compound & space group & system & functional & volume [Å³/atom] & measured \\
\hline
Pb3Zn2S2Te3 & Cm & - & DFT-r2SCAN & 31.4 & - \\
Ruddlesden-Popper Rb3Cd2Cl7 & - & - & optB88-vdW & 30.6 & - \\
HfTiTaN3 & No. 107 & - & r²SCAN+SOC & 10.7 & - \\
AlBAs2 & R3m & -1% uniaxial strain along [1-100] & CHGNet 0.3.0 (machine-learned potential) & 18.0 & - \\
MoNi2 & No. 15 & - & r²SCAN+rVV10 & 11.9 & - \\
stannite Ag2CoSnS4 & - & (100)-plane biaxial strain: -1.6% & HISS & 22.7 & - \\
CuIn3N2S2 & P-4m2 & - & DFT-PBEsol & 17.9 & - \\
YIrAl & No. 189 & - & HSEsol & 18.6 & - \\
VCu3 & Fm-3m & - & DFT-r2SCAN & 11.9 & - \\
cubic perovskite KTaO3 & - & (110)-plane biaxial strain: +1.5% & DFT-r2SCAN & 13.0 & unstrained KTaO3 (Pm-3m): volume 12.69 Å³/atom (298 K, diffraction) \\
Hf2Zr2C & P-3m1 & - & mBEEF & 18.8 & - \\
In2Ga3As4Sb & No. 160 & (0001)-plane biaxial strain: -1% & DFT-r2SCAN & 25.9 & - \\